In experiments on BaGa2B2O7 (Cmcm), the volume is 12.36 Å³/atom (diffraction). With r2SCAN meta-GGA, we obtain for BaGa2B2O7 (space group Cmcm, No. 63) a volume of 12.4 A^3/atom.